Computed values

According to Boltzmann equation in PET-MAD, on a structure that the potential relaxed and DFT didn't, Zn3P2O8 [C2/c] (temperature: 300) has a share of the lattice thermal conductivity that is tunnelling between modes at 300 K by the Boltzmann equation in a learned potential of 16.43 %, a share of the heat-carrying phonons' scattering that is by four-phonon collisions at 300 K by the Boltzmann equation in a learned potential of 25.3 %, a free path beyond which half of the heat is carried at 300 K by the Boltzmann equation in a learned potential of 14.0 nm, a lattice thermal conductivity along a at 300 K by the Boltzmann equation in a learned potential of 1.97 W/(m K), a lattice thermal conductivity along b at 300 K by the Boltzmann equation in a learned potential of 2.19 W/(m K) and a lattice thermal conductivity along c at 300 K by the Boltzmann equation in a learned potential of 1.71 W/(m K).

At the Boltzmann equation in the hybrid HSE06 level, AlCuSi₂As₄ [Pc, #7] (temperature: 300) shows a mean lattice thermal conductivity in HSE06 at 300 K of 22.6 W/(m K), a lattice thermal conductivity in its worst direction at 300 K by the Boltzmann equation in HSE06 of 21.95 W/(m K), a ratio of the best direction's lattice thermal conductivity to the worst's at 300 K by the Boltzmann equation in HSE06 of 1.05, a mean width of the phonons, as a share of their frequency, at 300 K by the Boltzmann equation in HSE06 of 0.57 % and a share of the lattice thermal conductivity that is tunnelling between modes at 300 K by the Boltzmann equation in HSE06 of 0.51 %.

According to r2SCAN+rVV10, orthorhombic cesium lead chloride [Pnma, #62] has a bulk modulus of 24 GPa. As measured, CsPbCl3 (Pnma) has a bulk modulus of 19 GPa (orthorhombic perovskite, 300 K, high-pressure synchrotron powder XRD).

According to r2SCAN, Nb₄PbO₆ [P4/mmm, #123] has a calculated band gap of 0.0 eV.

According to r2SCAN+rVV10, MgAl2Te4 [P-42m] has a volume of 32 Å³ per atom.

According to a photodiode's simulation (drift-diffusion from r2SCAN+rVV10 and HSE06, with an input set by hand), Ga₅P₃Se₃ [Pmc2₁, #26] (wavelength: 430, thickness: 400, diameter: 20, bias: 0.8, gap: HSE06, bands: semilocal, shift: 0.07) (remark: with an input set by hand) has a photodiode bandwidth of 28.22 GHz, a quantum efficiency at 430 nm of 84 %, a bandwidth-efficiency product of 23.61 GHz and a saturation current density of 6427.3 A/cm².

At the r2SCAN, intrinsic part, bands filled at 300 K level, AlNiTa₄ [I422, #97] shows a spin Hall conductivity in r2SCAN with the spin along its own flow of 154 ħ/e S/cm and a spin Hall conductivity in r2SCAN of -159 ħ/e S/cm.

At the Boltzmann equation in r2SCAN level, ScTiB₂O₆ [P2₁/c, #14] (temperature: 300, grain: 20) shows a mean width of the phonons, as a share of their frequency, at 300 K by the Boltzmann equation in r2SCAN of 0.94 % and a share of the lattice thermal conductivity that is tunnelling between modes at 300 K by the Boltzmann equation in r2SCAN of 3.62 %.

At the PBE0 level, Ti₂ZrCa₃Si₃O₁₅ [C2/c, #15] shows a static permittivity of 28.

According to HSE06, Al₂Si₂O₇ [Fdd2, #43] has a calculated band gap of 7.0 eV.

At the r2SCAN, of the electrons alone, at long wavelengths level, Nb₂MgO₄ [P6₃/mmc, #194] shows a birefringence of 1.308 and a refractive index of 2.804.

At the PBEsol+U, of the electrons alone, at long wavelengths level, Ba3BiFeTi3O12 [R3m] shows a refractive index of 2.496 and a birefringence of 0.040.

According to HSE06, Sn₂Cu₂Ba₃Se₈ [I-42d, #122] has a net moment of 0.0 μB per atom.

According to r2SCAN, KWO3 [Pm-3m] has a density of 7.45 g/cm³, an energy above competing phases of -8 meV/atom, a cohesive energy of 5.80 eV/atom and a states at Fermi level of 0.20 per eV per atom.

According to r2SCAN+rVV10, SrCsAsSe₄ [P2₁2₁2₁, #19] has a bulk modulus of 18 GPa.

According to perturbation theory (r2SCAN), In₃AsSe₃ [Cm, #8] has an electronic permittivity, as AMSET was given it of 8.0.